AlB2-type plutonium diboride, +1% strain applied along the [0001] axis
functional: PBEsol
remark: not the ground state
magnetization M: 1.29 μ_B/atom

RuPt (P4/mmm, #123), strained +1.12% in shear between [001] and [100]
functional: PET-OMAD-S (machine-learned potential)
strain energy: 1.110 meV atom⁻¹
shear stress component: 2.223 GPa

LiZrCoPb (P42/mmc, #131)
functional: PBEsol
magnetization M: 0.12 μ_B/atom

Mg3Cd2HgTe6 (Cm), -3% uniaxial strain along [100]
functional: PBEsol
calculated smallest direct gap: 0.897 eV

Bi2O3 (P-421c), +1% biaxial strain in the (001) plane, other dimensions held
functional: SCAN
mh* (harmonic average over directions): 2.065 m_0

Mg3WN4 (C2/m), +0.5% biaxial strain in the (001) plane
functional: mTASK
mh* (harmonic average over directions): 0.844 m_0

BiGaSeO6 (P312, #149), cell parameters taken from BiGaTeO6
functional: PBEsol
remark: doubtful
conduction-band effective mass: 0.47 m_0

MnPd4Pt (C2/m, #12)
functional: CHGNet 0.3.0 (machine-learned potential)
cell volume per atom: 15.3 Å³ per atom

ScCr2Si2 (I4/mmm, #139)
functional: PBEsol+DMFT
remark: not the ground state
largest long-lived d-shell local moment in the paramagnetic state: 0.779 Bohr magnetons
maximum equal-time d-shell moment: 2.096 Bohr magnetons
quasi-particle mass in units of the bare band mass: 1.699

HfZrPdS6 (P1, #1), -1% equibiaxial strain in (010)
functional: WC
calculated band gap Eg: 0.56 eV

AuAg4 (I4/m, #87)
functional: SevenNet-l3i5 (machine-learned potential)
Voigt–Reuss–Hill shear modulus: 22.37 GPa
VRH-averaged elastic modulus E: 62.55 GPa
C11: 127.3 GPa
C12: 87.83 GPa
C13: 91.75 GPa
C33: 121.5 GPa

TiAl3-type VPt3, -1.2% equibiaxial strain in (001)
functional: PBEsol
magnetization M: 0.13 μ_B/atom
experimental value: unstrained VPt3 (I4/mmm): saturation moment per atom 0.025 μB (4.2 K, high-field magnetization to 150 kOe)

Am2O2BrCl (P4mm, #99), +3% equibiaxial strain in (100)
functional: HSE06
maximum local spin moment: 5.977 Bohr magnetons

CO2 (carbon dioxide) (R-3c, #167), at a pressure of 4 GPa
functional: DSH
calculated smallest direct gap: 12.03 eV

Ca2MgSO6 (Fm-3m, #225)
functional: PBEsol
static k value: 19.8

Ta2SnSe4 (Imm2)
functional: PBEsol
cell volume per atom: 22.8 Å³ per atom